| Formula | Symmetry | measured | Method | Result |
|---|---|---|---|---|
| trigonal Ca3Zr2TiO9 | #158 | - | r2SCAN | crystal density 4.34 g/cm³; formation energy ΔE_cp relative to the most competing phases 29 meV atom⁻¹; energy of cohesion 6.71 eV per atom |
| rhombohedral RbI2Cl | #160 | - | r2SCAN+rVV10 | largest principal effective mass of holes 1.95 m₀; vertical energy spacing from the valence band edge to the next band below 0.93 eV; minimum energy separation to the next conduction band for states near the CBM 3.29 eV; minimum splitting between the top two valence bands near the VBM 0.24 eV; absolute CBM offset between spin channels 0.00 eV; energy separation between the VBM and the opposite-spin valence band edge 0.00 eV |
| ScGaOBr2 | Cmcm | - | r2SCAN+rVV10 with independent particles and HSE06's gap | independent-particle electronic dielectric constant 4.75; Abbe value 15.3; spread in the absorption edge across light polarizations 0.20 eV; photovoltaic efficiency limit for an absorber thickness of 500 nm 0.5 %; optical absorption coefficient α at 589 nm 0.00 per μm |
| hexagonal BaZrGe3O9 | #188 | static permittivity = 9.45 (polycrystal, microwave resonance) | r2SCAN | static dielectric constant κ 10 |
| tetragonal NdRe6Si2 | #139 | - | PBEsol, at 300 K with vibrations | PBEsol volume at 300 K including vibrational effects 16.18 Å^3/atom |
| TiFeSn | F-43m | - | r2SCAN | current spin polarization 1 %; lowest Drude plasma frequency in any crystal direction 3.34 eV; largest plasma energy ħω_p along any direction 3.34 eV; bulk resistivity times mean free path, ρ_0λ 19.1 10⁻¹⁶ Ω m²; ρ × λ (best axis) 19.1 10⁻¹⁶ Ω m²; resistivity–mean free path product along the least favorable axis 19.1 10⁻¹⁶ Ω m² |
| orthorhombic Zr3Mo2Al3B | #63 | - | r2SCAN | mean atomic volume 17 Å^3/atom |
| monoclinic KNa4(CN2)2(N3) | #12 | - | r2SCAN | crystal density 2.23 g/cm³; energy of cohesion 4.32 eV per atom |
| TiTaN3 | R3c | - | r2SCAN | ε_∞ 13.30; lowest zone-center optical phonon frequency 7 cm⁻¹; frequency of the highest optical mode at the Γ point (LO–TO splitting included) 855 cm⁻¹ |
| LiTlTe | Pnma | - | r2SCAN+rVV10 | static dielectric constant κ 28 |
| I-copper tungsten selenide | - | - | r2SCAN+rVV10, averaged at 300 K | average hole effective mass 1.04 m₀ |
| tetragonal ZrNb2 | #139 | - | r2SCAN | formation enthalpy 0.1 eV per atom |
| tetragonal GaHf2GeTe2 | #115 | - | PBEsol | intrinsic resistivity at 300 K 19 μΩ-cm |
| hexagonal lithium borocarbide | #194 | - | r2SCAN | crystal density 2.17 g/cm³; formation energy ΔE_cp relative to the most competing phases -87 meV atom⁻¹; energy of cohesion 5.58 eV per atom |
| orthorhombic BaMg2Se3 | #36 | - | PBEsol | calculated E_gap 2.4 eV |
| tetragonal BaCu6P2 | #139 | - | r2SCAN+rVV10, from the Fermi surface | ⟨ω_p⟩ 4.65 eV |